At the r²SCAN+U level, Y$_{2}$MgNiO$_{6}$ [P2$_{1}$/m] shows an enthalpy of formation of -2.82 eV per atom.
According to DFT-r2SCAN, holmium titanate pyrochlore has an enthalpy of formation of -3.67 eV per atom.
According to DFT-PBEsol, V$_{6}$NiGe (210) [Pm$\bar{3}$] has a surface energy σ of 2.75 J m⁻².
According to DFT-r2SCAN, scandium borate (31$\bar{1}$) [C2/c] has a surface energy σ of 0.91 J m⁻².
At the DFT-HSE06 level, Hf2Sn3O10 [Pmn21] shows a volume per atom of 12.2 Å³ per atom.
At the r²SCAN+rVV10 level, Hf$_{28}$N$_{29}$ [R$\bar{3}$m] shows a total magnetic moment per atom of 0.00 Bohr magnetons per atom.
At the r²SCAN+U level, Sr$_{2}$GeVO$_{6}$ [I4/mmm] shows an enthalpy of formation of -2.74 eV per atom.
According to DFT-r2SCAN, CaSmHf$_{8}$C$_{3}$N$_{7}$ (113) [P2/m] (remark: on (113), N next to Hf, H to N) has a r2SCAN final-state (FS) energy of NH$_{3}$ split into neighbouring adsorbates of -0.70 eV.
According to r²SCAN+rVV10, Mg3Zn11O14 [P3] has a total magnetic moment per atom of 0.00 Bohr magnetons per atom.
At the DFT-r2SCAN level, Sb$_{2}$SiO$_{5}$ (101) [P2$_{1}$/c] shows a surface energy σ of 0.10 J m⁻².
At the r²SCAN+rVV10 level, Be$_{8}$BPO$_{6}$N$_{4}$ [P2$_{1}$] shows a total magnetic moment per atom of 0.00 Bohr magnetons per atom.
According to G0W0 from r²SCAN, Ti6Sn4W3MoO32 [P1] has a calculated G0W0 band gap of 3.32 eV.
At the r²SCAN+U+rVV10 level, PbFe7(SO4)8(OH)7·H2O [P1] shows a maximum local moment m$_{max}$ of 4.04 μ_B, a spontaneous magnetization of 0.08 T and an energy by which FM order is favored over the best competing order of -48 meV per magnetic atom.
According to DFT-r2SCAN, Ba$_{3}$HfO$_{5}$ [I$\bar{4}$2m] has a total magnetic moment per atom of 0.00 Bohr magnetons per atom.
According to DFT-r2SCAN, Cs$_{20}$BiAs$_{3}$S$_{16}$F$_{8}$ [Amm2] has a r2SCAN high-frequency relative permittivity of 2.88.
At the DFT-HSE06 level, BaPbBi$_{4}$NiTiSi$_{12}$O$_{36}$ [P3] shows a calculated VBM–CBM gap of 2.48 eV.
According to DFT-r2SCAN, Hf5Te4 [I4/m] has a surface energy for the energetically favored orientation and termination of 0.39 J m⁻² and a Φ (lowest-energy face, lowest-energy termination) of 4.66 eV.
At the r²SCAN+rVV10 level, ordered CdTe$_{0.25}$Se$_{0.25}$S$_{0.5}$ [I$\bar{4}$2m] shows a B$_{0}$ of 55 GPa.
According to r²SCAN+U, Ti3W2O10 [P21/c] has a total magnetic moment per atom of 0.00 Bohr magnetons per atom.
At the DFT-PBEsol level, La$_{2}$CeYTi$_{2}$O$_{10}$ [Pm] (remark: the magnetic order is undecided) shows a maximum local moment m$_{max}$ of 0.78 μ_B, a spontaneous magnetization of 0.05 T, an unsigned degree of spin polarisation at E$_{F}$ of 87 % and an energy by which FM order is favored over the best competing order of 1 meV per magnetic atom.
At the DFT-r2SCAN level, the (10-17) surface of V5Mn4Fe [R-3m] shows a surface energy σ of 2.44 J m⁻².
At the DFT-r2SCAN level, Co3ZnSn2 [P6/mmm] shows a B$_{0}$ of 111 GPa.
According to DFT-r2SCAN, Yb$_{2}$Hf$_{3}$O$_{8}$ (10$\bar{2}$) [P$\bar{1}$] has a work function φ of 2.81 eV.
According to DFT-r2SCAN, RuPt$_{4}$ [R$\bar{3}$m] has a total magnetic moment per atom of 0.00 Bohr magnetons per atom.
At the DFT-r2SCAN level, TlSbO$_{2}$ [C2/c] shows a rigidity modulus of 14 GPa and an E of 33 GPa.
According to DFT-HSE06, La$_{2}$ZnO$_{4}$ [I4/mmm] has a total magnetic moment per atom of 0.00 Bohr magnetons per atom.
According to DFT-r2SCAN, neodymium iridate [R$\bar{3}$] (remark: 4f moments left out) has a maximum local moment m$_{max}$ of 0.29 μ_B, a spontaneous magnetization of 0.00 T and an energy by which FM order is favored over the best competing order of -17 meV per magnetic atom. Experimentally, Nd2Ir2O7 (pyrochlore, Fd-3m) has an ordered moment of 2.4 μB (powder, for Nd, neutron scattering).
At the r²SCAN+rVV10, against HSE06's band edges level, a substitutional phosphorus impurity at the sulfur site (PS) in ordered Mg$_{0.5}$Cd$_{0.5}$S [Pna2$_{1}$] shows a donor transition level below the conduction band minimum of 2.47 eV, an acceptor ionization energy of 1.46 eV, an acceptor-related emission peak energy of 1.45 eV and a classical barrier for nonradiative carrier capture of 1.16 eV.
At the DFT-HSE06 level, ordered Na$_{0.75}$Li$_{0.25}$CO$_{2}$ [P$\bar{1}$] shows a calculated direct gap E$_{g}$^dir of 4.86 eV.
At the DFT-r2SCAN level, NaPbBi$_{7}$Si$_{6}$O$_{24}$ (12$\bar{3}$0) [P3] shows a surface energy σ of 0.66 J m⁻².
According to DFT-HSE06, Ho$_{3}$Sc$_{2}$Ga$_{3}$O$_{12}$ garnet (remark: 4f levels left out) has a calculated VBM–CBM gap of 5.52 eV.
At the r²SCAN+rVV10 level, indium(I) chloride (101) [P4/nmm] shows a surface energy σ of 0.23 J m⁻².